According to r2SCAN, Ir₂SrBa₃O₉ (P-3m1) has a density of states within about 0.4 eV of the Fermi energy of 0.268 states/eV per atom, a spin polarization around the Fermi energy of -79.45 % and a maximum local spin moment of 1.156 μB.
At the PBEsol level, CdMgSe₂ (Amm2) (-0.5% (100) biaxial strain) shows a cell volume per atom of 28 A^3/atom.
At the revTPSS level, Sc₄O₃ (I4/mmm) (same cell size and shape as Y₄O₃) shows a density of states within about 0.2 eV of the Fermi energy of 0.800 states/eV per atom.
At the HSE06 level, NiIrRaSe₆ (P-6m2) shows a computed bandgap energy of 0.0 eV.
At the LDA level, Cs₄Se₂TeS₃ (Cc) (P1 atomic arrangement with 62% mixed pairs) (remark: doubtful: it includes the strain energy of another functional's geometry) shows a total energy with respect to the P1 configuration with 75% unlike-atom pairs of -4.235 meV/atom.
At the PET-OMAD-S (machine-learned potential) level, Be₄KAs₃ (P4/mmm) shows a compression modulus of 48 GPa.
At the r2SCAN level, Zn₂CdMgS₄ (R3m) (+0.75% (0001) biaxial strain) shows an orientationally averaged effective hole mass (harmonic average) of 0.579 m₀, a strain energy of 0.799 meV/atom and a mean in-plane stress (negative in compression) of 0.892 GPa.
According to r²SCAN+rVV10, Zr3TiTa2Ge4 (Amm2) has a cell volume per atom of 18 A^3/atom.
According to r²SCAN+D3(BJ), C₄H₃F₂N (Pbca) (under 2 GPa) has an orientationally averaged effective hole mass (harmonic average) of 2.052 m₀.
At the r2SCAN level, RbKSe₂O₈F₂ (P1) shows a maximum distance from Rb to its first-shell neighbors of 3.093 Å.
According to PBEsol, Sn₅Mn₁₂ (R32) (same cell size and shape as Mn₁₂Ge₅) has a density of states within about 0.4 eV of the Fermi energy of 1.102 states/eV per atom, a spin polarization around the Fermi energy of 24.45 % and a maximum local spin moment of 1.514 μB.
At the PBEsol level, MgCuInTe3 (Cm) (remark: without LO-TO splitting) shows a top zone-centre optical mode of 257 cm⁻¹.
At the MACE-MPA-0 (machine-learned potential) level, Mn5PtCo6 (Cmmm) shows a cell volume per atom of 12 A^3/atom.
According to r2SCAN, Ag3Pd3InSb (Imm2) (+2.4% biaxial strain in the (010) plane) has a maximum distance from Pd to its first-shell neighbors of 3.401 Å and a relative change in the (010) interplanar spacing of -2.179 %.
According to BEEF-vdW, ZnSnPb₅Se₇ (R3m) has a cell volume per atom of 30 A^3/atom.
At the PBEsol+SOC level, In₃AgFe₂ (P4/mmm) shows a density of states within about 0.2 eV of the Fermi energy of 0.944 states/eV per atom, a maximum local spin moment of 2.128 μB and a maximum magnitude of the site-projected orbital moment of 0.106 μB.
According to r2SCAN, VRh (P4/mmm) (at 9 GPa) has an a-axis length of 2.688 Å, a lattice parameter c of 3.588 Å, a theoretical density of 9.856 g/cm3, an average distance from each atom to its closest neighbor of 2.613 Å, a shortest V–X distance (X in the first shell) of 2.613 Å and a maximum distance from V to its first-shell neighbors of 2.688 Å. When VRh (P4/mmm) at ambient pressure is measured, a = 2.749, c = 3.595 Å (diffraction).
At the HSE06+D3 level, TiSHI (R3m) shows an E_onset (α = 10 μm⁻¹) of 2.138 eV, a R(589 nm) of 35.84 %, an index of refraction at 589 nm of 3.949, a 589 nm extinction coefficient of 0.356, an index of refraction at 193 nm of 1.555 and a 193 nm extinction coefficient of 1.708.
At the evGW0@r²SCAN level, AlK₃F₆ (R-3) shows a computed min. direct gap of 11.37 eV.
According to HSE06, SnMg5Se4Te2 (P3m1) has a computed min. direct gap of 2.032 eV.
At the PBEsol+SOC level, USb₂ (Pnma) shows a computed bandgap energy of 0.0 eV. Experimentally, USb2 (P4/nmm) has a band gap of 0 eV (a metal, no gap).
According to PET-OMat-S (machine-learned potential), Zn₂Ni₃Y₃N₂ (R-3m) (remark: without LO-TO splitting) has a top zone-centre optical mode of 557 cm⁻¹.
At the r2SCAN level, FeSi-type AlPt (under uniaxial strain of -0.8% in the [001] direction) shows a cell volume per atom of 14 A^3/atom.
At the PBEsol level, PtLa₄O₈ (Cmmm) (under 3 GPa) (remark: doubtful) shows an orientationally averaged effective hole mass (harmonic average) of 6.424 m₀.